DFT results

Sb2Se2Te, sheet by revPBE+SOC (remark: doubtful) → electron affinity 4.68 eV
ZnIn₂Se₄ (space group I4̄), -1% biaxial strain in the (001) plane by DFT-PBEsol → calculated bandgap 0.90 eV; vs experimental value: unstrained ZnIn2Se4 (defect chalcopyrite, I-4): band gap = 1.82 eV (298 K)
RuCoB₂ (space group P2₁/m) by MACE-MPA-0 (machine-learned potential) (remark: doubtful: it relaxed to a cell whose proportions differ from the given one's by over 8%) → bulk modulus 296 GPa
A15 Mo₃Ga, -1% biaxial strain in the (001) plane by DFT (LDA) → density of states within about 0.2 eV of the Fermi energy 0.460 states/eV per atom
omega-phase Ti by DFT-PBE → density of states within about 0.2 eV of the Fermi energy 0.977 states/eV per atom, energy relative to bcc -116.7 meV atom⁻¹
Ba₂ZrNbO₆ (space group P4/mmm), -4.5% uniaxial strain along [001] by DFT-PBE → a-axis lattice constant 4.218 Å, unit-cell edge length c 7.983 Å, mass density 6.485 g/cm³, ⟨d_NN⟩ 2.210 Å, shortest O nearest-neighbour distance 1.950 Å, d_max from O to its first coordination shell 2.109 Å
Na2PdF6 (space group Fm-3m) by DFT-r2SCAN → V/N 12.9 Å^3/atom
HfSSe (space group P2/m), +3% biaxial strain in the (100) plane, other dimensions held by MACE-MPA-0+D3(BJ) (machine-learned potential) → elastic strain energy 18.21 meV atom⁻¹, mean in-plane stress σ_∥ (positive = tensile) 3.956 GPa
Ga2SeS (space group P3m1), +1% uniaxial strain along [1-100] by PBE+D3(BJ) → a-axis lattice constant 3.720 Å, unit-cell edge length c 15.58 Å, mass density 4.482 g/cm³, ⟨d_NN⟩ 2.420 Å, shortest S nearest-neighbour distance 2.384 Å, d_max from S to its first coordination shell 2.392 Å
HgPdSi₂ (space group Cmcm) by optB88-vdW → density of states within about 0.2 eV of the Fermi energy 0.440 states/eV per atom
Pb2SSe, sheet by AM05 (remark: doubtful) → electron band mass 0.15 mₑ
In2GaAlO6 (space group R3) by DFT-PBE → V/N 11.0 Å^3/atom
Y2Ga2AlN5 (space group I-4m2) by DFT-PBE → V/N 14.1 Å^3/atom
Mn₆SnGeC₂ (space group P4/mmm), -4.5% biaxial strain in the (001) plane, other dimensions held by DFT-PBEsol → density of states within about 0.2 eV of the Fermi energy 0.644 states/eV per atom, spin polarization P close to the Fermi level -35.59 %, largest local spin magnetic moment μ_spin 1.002 Bohr magnetons, elastic strain energy 99.58 meV atom⁻¹, mean in-plane stress σ_∥ (positive = tensile) -36.56 GPa
perovskite YCrO₃ by DFT-PBE (remark: not the ground state) → harmonic average of the effective mass of holes over crystal directions 2.391 mₑ, largest local spin magnetic moment μ_spin 2.759 Bohr magnetons; vs experimental value: ordered moment = 2.45 μB (for Cr, at 12 K, by neutron diffraction, on a powder)
KSnO₃ (space group P4mm) by DFT-r2SCAN → a-axis lattice constant 3.781 Å, unit-cell edge length c 5.776 Å, mass density 4.138 g/cm³, ⟨d_NN⟩ 2.153 Å, shortest Sn nearest-neighbour distance 1.944 Å, d_max from Sn to its first coordination shell 2.027 Å
rock-salt LiCl (space group Fm-3m), +0.8% biaxial strain in the (110) plane by DFT-PBE → electron band mass 0.47 mₑ
NiAs-type MoN (space group P6₃/mmc), -1.5% uniaxial strain along [1-100] by DFT-PBE → density of states within about 0.2 eV of the Fermi energy 0.478 states/eV per atom, mean magnitude of the group velocity on the Fermi surface 6.843 10⁵ m/s, elastic strain energy 3.493 meV atom⁻¹, tension-positive uniaxial stress -7.281 GPa
Sc₄InN₅ (space group R3̄m), -0.75% uniaxial strain along [11-20] by DFT-PBEsol → V/N 11.4 Å^3/atom
Ni₂SbBr (space group P6̄m2) by DFT-r2SCAN (remark: doubtful: it relaxed to a cell whose proportions differ from the given one's by over 8%) → E_f -0.04 eV atom⁻¹
SiSn (space group P-6m2) by DFT-PBE → mass density 4.375 g/cm³, ⟨d_NN⟩ 2.504 Å, a-axis lattice constant 4.273 Å, unit-cell edge length c 7.049 Å, average distance from the Sn site to its 4 nearest neighbors 2.686 Å
Ga₆Al₂P₇As (space group P3m1), +2.25% biaxial strain in the (0001) plane, other dimensions held by PET-OMat-S (machine-learned potential) → elastic strain energy 12.18 meV atom⁻¹, mean in-plane stress σ_∥ (positive = tensile) 3.847 GPa
Fe₂Mn₃ (space group I4/mmm) by DFT-PBE (remark: not the ground state) → magnetic moment per atom 1.43 μB/atom
NbMoS4 (space group P-6m2), +1.5% uniaxial strain along [11-20], other dimensions held by PBE+D2 → calculated bandgap 0.00 eV